{"formula": "C4H6N2Te2Ge", "sg": "Pmmn", "xc": "OFR2", "calculated minimum direct band gap [eV]": 2.773}
{"formula": "Cl1 Lu1 O4 Sb2", "sg": "P4/mmm", "xc": "HSE06", "calculated minimum direct band gap [eV]": 2.416, "hole eff. mass (directional harmonic avg.) [m_0]": 0.740}
{"formula": "Ga1 In1 S2 Se1", "sg": "Cmc2_1", "xc": "HSE06+D3(BJ)", "calculated minimum direct band gap [eV]": 2.569, "median energy of optical excitations [eV]": 6.382}
{"formula": "CeNiGe", "sg": "P63/mmc", "xc": "MN12-SX", "calculated minimum direct band gap [eV]": 0.283}
{"formula": "Ga1 In1 P2", "sg": "P3m1", "case": "-0.75% equibiaxial strain in (0001)", "observed": "unstrained Ga0.5In0.5P (alloy, F-43m): band gap = 1.9 eV (298 K, direct, random alloy (disordered Ga/In))", "xc": "HSE06", "calculated minimum direct band gap [eV]": 1.524}
{"formula": "As1 In4 P1 Sb2", "sg": "I-4", "case": "shear strain of +0.75% between the [001] and [110] directions", "xc": "HSE12s", "calculated minimum direct band gap [eV]": 0.527}
{"formula": "Ga2 S1 Se1 Te1", "sg": "Cc", "case": "shear strain of +4.5% between the [010] and [001] directions", "xc": "HSE06", "calculated minimum direct band gap [eV]": 2.729, "hole eff. mass (directional harmonic avg.) [m_0]": 0.513, "median energy of optical excitations [eV]": 5.970}
{"formula": "Se6 Ti1 Zr1", "sg": "P-1", "xc": "HSE06+D3(BJ)", "calculated minimum direct band gap [eV]": 0.864}
{"formula": "As1 Ca4 N2 P1 Zn2", "sg": "Pm", "xc": "mBEEF", "calculated minimum direct band gap [eV]": 1.609}
{"formula": "Zr5SSe9", "sg": "P3m1", "xc": "HISS+SOC", "calculated minimum direct band gap [eV]": 1.861}
{"formula": "Sr2AlNbO6", "sg": "Fm-3m", "case": "+1.5% biaxial strain in the (111) plane", "xc": "HISS", "calculated minimum direct band gap [eV]": 5.284, "E_strained − E_unstrained [meV per atom]": 6.765, "mean biaxial stress (tension positive) [GPa]": 6.104}
{"formula": "Lu3 O6 Y1", "sg": "R-3", "case": "constrained to the Lu3ScO6 lattice", "xc": "mBJ", "calculated minimum direct band gap [eV]": 6.097}
{"formula": "SiNH6F", "sg": "R3m", "case": "at 0.5 GPa", "xc": "B3PW91", "calculated minimum direct band gap [eV]": 7.057, "median energy of optical excitations [eV]": 12.56}
{"formula": "Ca2 In1 O6 Sb1", "sg": "R3", "observed": "Ca2 In1 O6 Sb1 (P21/c): band gap = 4.5 eV (powder, diffuse reflectance)", "xc": "HSE06", "calculated minimum direct band gap [eV]": 4.049, "hole eff. mass (directional harmonic avg.) [m_0]": 2.861}
{"formula": "MgGeP2", "sg": "I-42d", "case": "+3% biaxial strain in the (001) plane", "observed": "unstrained MgGeP2 (sphalerite, F-43m): band gap = 2.0 eV", "xc": "HSE06", "calculated minimum direct band gap [eV]": 1.843, "hole eff. mass (directional harmonic avg.) [m_0]": 0.287, "median energy of optical excitations [eV]": 5.264, "E_strained − E_unstrained [meV per atom]": 9.870, "mean biaxial stress (tension positive) [GPa]": 2.369}
{"formula": "Br6 Ga1 K1", "sg": "P1", "case": "uniaxial [001] strain of -1%", "xc": "HSE06", "calculated minimum direct band gap [eV]": 3.460}